DFT results

Crystal & Symmetry & System & Functional & Remark & Result \\
\hline
PbAl2O4 & Ama2, No. 40 & start: r²SCAN & G0W0 from r2SCAN & - & minimum direct gap from r²SCAN-based G₀W₀ 6.33 eV; G₀W₀/r²SCAN gap difference Eg(direct) − Eg(fundamental) 0.00 eV \\
GaSbO4 & P21/c, No. 14 & - & hybrid DFT (HSE06) & - & calculated min. direct gap 3.16 eV \\
NbPdTe5 & Pnma & - & r2SCAN+rVV10 & - & E_form -0.41 eV/atom \\
NaCu2GeSe4 & I-42m & - & r2SCAN+rVV10 & - & average volume per atom 22.7 Å³/atom \\
NiSbF5 & C2/c, No. 15 & - & r2SCAN+U & - & net spin moment 0.00 μ_B/atom \\
SiSe2 (110) surface & I-43m, No. 217 & - & DFT (r2SCAN) & - & ionisation energy 6.20 eV \\
Mg4(SO4)3(SeO4) & P-4m2, No. 115 & - & a hybrid's calculation of manganese's light (HSE06 ΔSCF on r2SCAN+U's structure, scaled to measurement) & - & photon energy of Mn(II) emission 2.57 eV \\
CoNiPt2 (102) surface & P4/mmm, No. 123 & - & RPBE & - & non-dissociative H2O adsorption energy with the RPBE functional -0.15 eV \\
Be2Ti3N4 & R-3m, No. 166 & - & DFT (r2SCAN) & - & density 4.74 g/cm³; energy relative to competing phases 105 meV atom⁻¹; cohesive energy 6.06 eV/atom; DOS at the Fermi level 0.36 per eV per atom \\
Ca4YSbTe4 & I4/m, No. 87 & - & r2SCAN+rVV10 & - & density 4.64 g/cm³; energy relative to competing phases 45 meV atom⁻¹; cohesive energy 4.37 eV/atom \\
CsZr12Ge12Sb8Te4 & I4/mmm, No. 139 & - & r2SCAN+rVV10 & - & average volume per atom 22.1 Å³/atom \\
Sr2ScAsO6 & Fm-3m & ion: H, by: interstitial, directions: 3 & a search for hops corrected in HSE06 (with a learned potential, which alone relaxed some or all structures) & - & HSE06 hydrogen interstitial migration energy for three-dimensional diffusion 0.48 eV \\
Mn4RuSiB2 (112) surface & I4/mcm, No. 140 & - & DFT (r2SCAN) & - & surface energy 2.26 J/m^2 \\
Ca2CdO3 & Fddd, No. 70 & - & r2SCAN+rVV10 & - & bulk modulus 130 GPa \\
Ba2Ge3SiO10 & P21, No. 4 & - & hybrid DFT (HSE06) & - & calculated min. direct gap 5.37 eV; density 4.31 g/cm³; energy relative to competing phases 28 meV atom⁻¹ \\
Mg3SeS2 & Cmcm, No. 63 & carriers: holes & hybrid DFT (HSE06) & - & smallest principal hole effective mass (HSE06) 0.91 mₑ; largest eigenvalue of the HSE06 hole effective mass tensor 2.89 mₑ; assured HSE06 hole DOS effective mass 1.32 mₑ; valence band complexity factor Nv*K* from HSE06 0.9; assured hole Fermi surface complexity factor (HSE06) 0.9; smallest HSE06-calculated vertical energy distance from the hole band to the next band near the VB edge 0.07 eV \\
Lu15AgBi16O48 & P1 & - & DFT (r2SCAN) & - & density 9.24 g/cm³; energy relative to competing phases 53 meV atom⁻¹; cohesive energy 5.41 eV/atom \\
BaThS3 & Pnma, No. 62 & - & hybrid DFT (HSE06) & - & calculated min. direct gap 2.90 eV; calculated Eg^SOC 2.88 eV \\
Sr4MnTi3O12 & Im-3m, No. 229 & - & r2SCAN+U (on a learned potential's structures, which DFT didn't relax again where its forces were small, with any size correction from that potential's own relaxations) & here with no correction for the supercell's size & diffusion barrier of interstitial copper along the most favourable path 1.62 eV \\
Hf2Hg4Zn & P4/mmm, No. 123 & - & DFT (r2SCAN) & - & net spin moment 0.00 μ_B/atom \\
Lu2UO6 & P-3m1, No. 164 & - & hybrid DFT (HSE06) & - & calculated electronic band gap 3.20 eV \\
ZnSnF6 & Fm-3m, No. 225 & - & r2SCAN+rVV10 & - & density 3.97 g/cm³; energy relative to competing phases 40 meV atom⁻¹; cohesive energy 3.99 eV/atom \\
Y4Cu2Te3 & P-3m1, No. 164 & - & DFT (r2SCAN) & - & G 25 GPa; Young's modulus 67 GPa \\
Li4Al3Sb2Te2I3 & I-4m2 & - & r2SCAN+rVV10 & - & E_form -0.88 eV/atom \\